Computed values

| formula | space group | system | measured | method | remark | result |
|---|---|---|---|---|---|---|
| MoWS2Se2 | No. 8 | 2D sheet, 2 ML | - | optB88-vdW | - | hole mass (harmonic mean over directions) 1.205 m_e |
| PdSe2 | Pa-3 | (010) surface, 9.4 Å film | - | DFT (LDA) | - | mean distance to the nearest neighbour 2.439 Å; distance between the film's outermost nuclei 7.648 Å; shortest distance between two atoms 2.382 Å |
| ordered Sc0.5In0.5N (11-20) | No. 156 | film thickness 5.3 Å | - | DFT-PBEsol | - | theoretical band gap 0.94 eV |
| Ti2N2FBr | - | neutral missing nitrogen atom (site 2 of 2) in a sheet, 24-atom simulation cell | - | DFT (LDA) | doubtful | net spin moment of the cell 0.156 μB; largest spin moment on one atom 0.030 μB |
| ordered ZrSi0.5Ge0.5 | No. 11 | - | - | DFT-PBE | - | lattice constant a 5.364 Å; lattice constant b 3.858 Å; lattice constant c 7.079 Å; density 6.418 g/cm³; mean distance to the nearest neighbour 2.656 Å; β of the conventional cell 90.24 ° |
| Al2GeSiO7 | No. 8 | - | - | DFT-r2SCAN | - | shortest distance between two atoms 1.584 Å |
| BiSbSe2Te | No. 160 | - | BiSbSe2Te (alloy, R-3m): bulk modulus = 46.5 GPa (high-pressure X-ray diffraction) | PET-OMAD-S+D3(BJ) (machine-learned potential) | - | bulk modulus 48 GPa |
| WGeSi (110) | No. 107 | film thickness 9.3 Å | - | optB86b-vdW | doubtful: it includes the strain energy of another functional's geometry | surface energy 2.26 J/m² |
| Zn4CdMgO6 | No. 146 | - | - | DFT-PBEsol | - | hole mass (harmonic mean over directions) 0.480 m_e; energy of mixing from MgZn2O3 and CdZn2O3 in the R3 structure -1.957 meV/atom |
| β-Ge3N4 (0001) | - | film thickness 4.6 Å | - | PBE0@PBE | - | theoretical band gap 2.18 eV |
| ordered GaSe0.25S0.75 | No. 8 | 2D sheet, 2 ML | - | r2SCAN+D3(BJ) | - | theoretical smallest direct gap 2.386 eV |
| MoWNb (010) | No. 42 | film thickness 6.8 Å | - | DFT-PBEsol | - | density of states within about 0.2 eV of the Fermi level 1.040 states/eV per atom |
| SnTaS4 | No. 10 | - | - | PBE+D3(BJ) | - | density of states within about 0.2 eV of the Fermi level 0.411 states/eV per atom |
| MoB4 | No. 71 | - | - | DFT-PBEsol | - | lattice constant a 2.942 Å; lattice constant b 4.953 Å; lattice constant c 5.760 Å |
| Sn2Ni2ZrHf | No. 160 | - | - | PET-OMat-S (machine-learned potential) | - | volume 19.1 Å³ per atom |
| MoAs | No. 194 | - | - | LDA (VWN) | - | density of states within about 0.4 eV of the Fermi level 0.488 states/eV per atom |